Simulation summary

Formula	Symmetry	Case	observed	Theory	Result
rhombohedral CdY4As4S	R3m, rhombohedral	uniaxial strain ε = -1% along [0001]	-	PET-OMat-S (machine-learned potential)	ΔE vs. the undeformed cell 0.335 meV/atom; σ (uniaxial, tension positive) -0.318 GPa
trigonal MoTiS2Te2	P3m1, trigonal	-	-	r²SCAN+rVV10	DOS near EF (about ±0.2 eV) 0.292 states/eV per atom
rhombohedral HgCdSe2	R3m, rhombohedral	-	-	HSEsol	calculated VBM–CBM gap 0.4 eV
orthorhombic Zn2MgO3	Cmc2_1, orthorhombic	ordered, space group Cmc21, 44% unlike pairs	Zn2MgO3 (alloy, P63mc): band gap 3.99 eV (film, optical transmission)	PBE0@PBE	calculated minimum direct band gap 3.906 eV
cubic ZnCd3S4	P-43m, cubic	under biaxial strain of +1% in the (001) plane, other dimensions fixed	-	DFT (PBEsol)	average nearest-neighbor distance ⟨dNN⟩ 2.423 Å; minimum first-shell coordination distance d_min of Zn 2.357 Å; distance from Zn to its farthest first-shell neighbor 2.357 Å
rock-salt TiN	Fm-3m	-	-	RPBE	DOS near EF (about ±0.2 eV) 0.437 states/eV per atom; mean carrier speed at the Fermi energy 6.870 10⁵ m/s
Tl	Im-3m	-	-	revPBE	DOS near EF (about ±0.2 eV) 0.536 states/eV per atom; mean carrier speed at the Fermi energy 11.02 10⁵ m/s; direction-averaged ωp 7.554 eV; directionally averaged resistivity–mean free path product 10.46 10⁻¹⁶ Ω m²
rock-salt VC	Fm-3m	-	shear modulus 157 GPa (298 K), Young's modulus 434 GPa (ceramic, 298 K, self-bonded sintered compact)	DFT-LDA	DOS near EF (about ±0.2 eV) 0.528 states/eV per atom; mean carrier speed at the Fermi energy 4.919 10⁵ m/s; VRH shear modulus G 245.7 GPa; modulus of elasticity (Hill average) 597.3 GPa; elastic stiffness coefficient c11 751.3 GPa; elastic stiffness coefficient c12 149.3 GPa
anatase titanium dioxide	-	uniaxial strain ε = +1% along [001]	-	rigid-ion Morse (force field)	ΔE vs. the undeformed cell 0.445 meV/atom; σ (uniaxial, tension positive) 1.240 GPa
Al5PAs4	Cm	-	-	HSE06@PBE	calculated VBM–CBM gap 2.1 eV
monoclinic Ti4S4SeTe3	Pm, monoclinic	-	-	PBE+D3(BJ)	heat of formation -1.0 eV atom⁻¹
rhombohedral Ta2LiNaO6	R3, rhombohedral	-	-	MACE-MPA-0 (machine-learned potential)	volume per atom 12 Å³ per atom